First-principles data

With PBE, we obtain for a neutral aluminum-on-gallium antisite defect (AlGa) (site 3 of 3) in In₂Ga₃AlN₆ [Pm] (calculated in a cell of 24 atoms) an average outward relaxation of the first-neighbor shell around the defect of -0.053 Å and a maximum change in position of a host atom of 0.058 Å.
Calculations on a neutral vacancy on the tellurium sublattice (VTe) (next to 3 Ge and 3 Te) in GeSb₂Te₄ [R3̄m] (calculated in a cell of 28 atoms) with PBEsol yield a mean density of states in a window of roughly ±0.4 eV centred on E_F of 0.522 states/eV per atom.
Calculations on Na₂ClBr(101̄0) [R3̄m] (thickness t = 10.8 Å) with PBE yield an average nearest-neighbor distance of 2.737 Å, a slab thickness d between the centres of the outermost atoms of 9.766 Å and a minimum distance between any two atoms of 2.602 Å.
Experimentally, YN (Fm-3m) has a = 4.894 Å (powder) and a density of 5.89 g/cm³ (X-ray density). Calculations on rock-salt YN with r²SCAN yield a unit-cell parameter a of 4.896 Å, a mass density of 5.825 g cm⁻³, an average nearest-neighbor distance of 2.448 Å and a mean nearest-neighbour (NN) distance of yttrium for a coordination number of 6 of 2.448 Å.
With SevenNet-l3i5+D3(BJ) (machine-learned potential), we obtain for a freestanding sheet of ScTaS₆ [Pm] (1-layer) an energy of cleavage of 0.45 J/m².
Calculations on W₂MoSi₆(100) [C2/m] (thickness t = 15.6 Å) with RPBE yield a workfunction of 4.35 eV.
With PBEsol, we obtain for SiSn [P3m1] a mean density of states in a window of roughly ±0.4 eV centred on E_F of 0.166 states/eV per atom.
Calculations on a freestanding sheet of InGaSe₂ [P3̄m1] (4L) with PBE+D3(BJ) yield a calculated minimum direct band gap of 0.742 eV.
Calculations on luzonite-type InGa₃P₄ with PBEsol (remark: doubtful) yield a static ε_r of 13.3.
With PBEsol, we obtain for bismuth substituting for lead (BiPb) in PbSiGe₂ [R3m] (site fraction 1/7) a unit-cell parameter a of 4.171 Å, a ⟨d⟩ from the doped site to its 4 NNs of 2.725 Å and a ΔV/V (per-atom volumes) of 0.776 %.
In the lab, the (10-10) surface of ZnO (P63mc) shows an ionisation energy of 7.82 eV ((10-10) face). With PBE+D3, we obtain for ZnO(101̄0) (thickness t = 8.5 Å) an E_vac − E_VBM of 5.83 eV.
In experiments on HfSiO4 (I41/amd), the volume is 10.73 Å³/atom (diffraction). Calculations on HfSiO4 [I41/amd] with SevenNet-0 (machine-learned potential) yield a V/N of 11.0 A^3/atom.
With r²SCAN, we obtain for Ge substituting for P in In4PAs2Sb [P3m1] (1 in 4) a substitution energy E_sub of 1.01 eV.
Calculations on a neutral tungsten-on-sulfur antisite defect (WS) (site 2 of 3) in TaWS₃Te [P3m1] (calculated in a cell of 24 atoms) with r²SCAN+rVV10 yield a mean density of states in a window of roughly ±0.4 eV centred on E_F of 0.379 states/eV per atom.
With MACE-MPA-0 (machine-learned potential), we obtain for HfSnO4 [Pmma] a formation energy from the elements of -2.59 eV per atom.
Calculations on the (100) surface of GaAlTeO6 [P-421m] (9.1 Å film) with PBE yield an average nearest-neighbor distance of 1.898 Å, a slab thickness d between the centres of the outermost atoms of 8.928 Å and a minimum distance between any two atoms of 1.782 Å.